DFT results

Q: What does HSEsol give for Nb₂Co₄O₉ in P3̄c1, trigonal?
A: The theoretical band gap is 3.1 eV.

Q: What does HISS give for tetragonal LaOCl in P4/nmm (on the r2SCAN structure)?
A: The theoretical band gap is 6.4 eV.

Task: estimate the r2SCANh result for ZnBr₂ (zinc(II) bromide) in I4₁/acd, tetragonal.
Answer: theoretical band gap 4.7 eV

Task: estimate the G0W0 from r2SCAN result for CdNa₂Ge₂S₆ in Cc, monoclinic (r²SCAN-relaxed geometry).
Answer: theoretical band gap 4.1 eV

Q: What does TASK give for BiTl₂P₂S₇ in C2/c, monoclinic (geometry optimized at the r²SCAN+rVV10 level)?
A: The theoretical band gap is 2.9 eV.

Task: estimate the QSGW with the vertex result for Na3As-type trisodium antimonide (geometry optimized at the r²SCAN+rVV10 level).
Answer: theoretical band gap 1.6 eV
In the lab, it shows a band gap of 1.1 eV (hexagonal, n-type photocathode).

Task: estimate the LDA result for Re₂O₇ (dirhenium heptoxide) in P2₁2₁2₁, orthorhombic.
Answer: theoretical band gap 2.4 eV

Q: What does HSEsol give for K2FeGe3Se8 in P21?
A: The theoretical band gap is 2.2 eV.
In experiments on it, the band gap is 1.95 eV (monoclinic).

Task: estimate the LC-ωPBE result for Pr2Te4O11 in C2/c (on the r2SCAN structure) (remark: 4f levels left out).
Answer: theoretical band gap 9.8 eV

Q: What does G0W0 from r2SCAN, plus r2SCAN's shift by spin-orbit coupling give for Sc₂ZnS₄ in Fd3̄m, cubic (r²SCAN-relaxed geometry)?
A: The theoretical band gap is 2.0 eV.
As measured, it has a band gap of 2.07 eV (powder, diffuse reflectance).

Q: What does optB88-vdW give for Ga₂Na₂GeS₆ in Fdd2, orthorhombic?
A: The theoretical band gap is 2.5 eV.
Experiment gives Ga2Na2GeS6 (Fdd2) a band gap of 3.29 eV (orthorhombic).

Task: estimate the G0W0 from r2SCAN result for TbRbSe₂ in R3̄m, rhombohedral (geometry optimized at the r²SCAN+rVV10 level) (remark: 4f levels left out).
Answer: theoretical band gap 3.5 eV

Task: estimate the DD-r2SCANH with spin-orbit coupling result for rock-salt potassium bromide in Fm3̄m, cubic (geometry optimized at the r²SCAN+rVV10 level).
Answer: theoretical band gap 7.5 eV
When it is measured, the band gap is 7.4 eV.

Task: estimate the PBE0 result for Cu₃Ba₂O₄Cl₂ in I4/mmm, tetragonal.
Answer: theoretical band gap 2.9 eV

Task: estimate the B3LYP result for half-Heusler NiYSb.
Answer: theoretical band gap 0.9 eV

Task: estimate the PBE0 result for MnPS₃ (manganese thiophosphate) in C2/m, monoclinic.
Answer: theoretical band gap 3.9 eV
Measurements on MnPS3 (C2/m) find a band gap of 3.0 eV.

Task: estimate the r2SCAN's gap plus its shift to 300 K, by r2SCAN's harmonic phonons, and in part a learned potential's expansion of a structure that it relaxed and DFT didn't result for CdSb-type zinc monoantimonide (r²SCAN-relaxed geometry).
Answer: theoretical band gap 0.2 eV
In the lab, it shows a band gap of 0.56 eV.

Task: estimate the r²SCAN result for scacchite (manganese dichloride) in R3̄m, rhombohedral.
Answer: theoretical band gap 3.4 eV

Q: What does B3LYP give for PbHfO3 in Pbam?
A: The theoretical band gap is 4.4 eV.
Measurements on it find a band gap of 3.4 eV (perovskite, optical measurement).

Task: estimate the r2SCANh result for NaLuS2 in R-3m (on the r2SCAN structure).
Answer: theoretical band gap 3.3 eV

Q: What does G0W0 from r2SCAN give for K₄GeP₄S₁₂ in C2/c, monoclinic (geometry optimized at the r²SCAN+rVV10 level)?
A: The theoretical band gap is 4.0 eV.
As measured, K4GeP4S12 (monoclinic) has a band gap of 3.0 eV (single crystal).

Task: estimate the HSE06+D3 result for Tl₂Te₃ (dithallium tritelluride) in Cc, monoclinic.
Answer: theoretical band gap 0.6 eV
When Tl2Te3 (C2/c) is measured, the band gap is 0.7 eV.

Task: estimate the LC-ωPBE result for sulvanite copper niobium sulfide in P4̄3m, cubic (r²SCAN-relaxed geometry).
Answer: theoretical band gap 7.4 eV

Task: estimate the B3LYP result for EuK₂GeSe₅ in P2₁/c, monoclinic (geometry optimized at the r²SCAN+rVV10 level).
Answer: theoretical band gap 1.8 eV
As measured, it has a band gap of 1.84 eV (monoclinic).